Computed values

GAM predicts that monoclinic LaMoN3 (space group P21/m) (+2% biaxial strain parallel to (001)) (remark: doubtful) has a hole mass (harmonic mean over directions) of 1.754 m_e.

rVV10 predicts that monoclinic Cr3W6Re2 (space group C2/m) (remark: doubtful: it includes the strain energy of another functional's geometry) has a formation energy of 0.12 eV per atom.

r2SCAN gives orthorhombic InGa4AlP6 (space group Pmm2) (+2% [001] uniaxial strain) a hole mass (harmonic mean over directions) of 0.253 m_e, an energy relative to the unstrained cell of 2.488 meV/atom and a uniaxial stress, positive in tension of 1.995 GPa.

r2SCAN gives hcp Ni (space group P63/mmc) a transverse speed of sound in a polycrystal of 3.115 km/s and an elastic Debye temperature of 472.9 K. When Ni (Fm-3m) is measured, the transverse speed of sound is 3 km/s (isotropic) and the Debye temperature is 441 K (calorimetric, from heat capacity at moderate temperatures).

r²SCAN+rVV10 predicts that alpha-germanium monosulfide has a volume of 21.1 Å³ per atom. In the lab, GeS (Pnma) shows a volume of 20.48 Å³/atom (diffraction).

RS-DDH gives XeC2O4F2 (space group C2/m) (at 1.5 GPa) a theoretical band gap of 6.94 eV.

r²SCAN0 gives orthorhombic SnGe3Se3Te (space group Amm2) a theoretical band gap of 1.11 eV.

r2SCAN gives tetragonal Cs4RbAuO2Se (space group P4/mmm) a volume of 36.7 Å³ per atom.

r2SCAN predicts that rhombohedral Sr2AsBr (space group R-3m) has an electron effective mass of 0.44 electron masses.

r2SCAN predicts that MgPbSnTe3 (space group P3m1) has a hole mass (harmonic mean over directions) of 0.166 m_e, a shear modulus (Hill average) of 24.21 GPa, a Young's modulus (Hill average) of 61.63 GPa, an elastic constant C11 of 74.45 GPa and an elastic constant C12 of 28.05 GPa.

HSE06+D3(BJ) gives monoclinic C5H4N2S2 (space group P21/m) a theoretical smallest direct gap of 1.609 eV.

PET-OMat-S (machine-learned potential) predicts that monoclinic In5GaAs2Sb4 (space group Cm) has a lowest optical phonon at the zone centre (negative if imaginary) of 31.30 cm⁻¹.

HSE06 predicts that tetragonal Cs2SnCl4I2 (space group I4/mmm) has a theoretical band gap of 2.34 eV.

r2SCAN predicts that rhombohedral Ba2BiBr (space group R-3m) has a volume of 43.6 Å³ per atom.

PBEsol predicts that orthorhombic PtCuF4 (space group Immm) (+3% [100] uniaxial strain) has a magnetic moment of 0.09 μB per atom.

PBEsol gives Sc5Ga2C3 (space group R-3m) a formation energy of -0.49 eV per atom.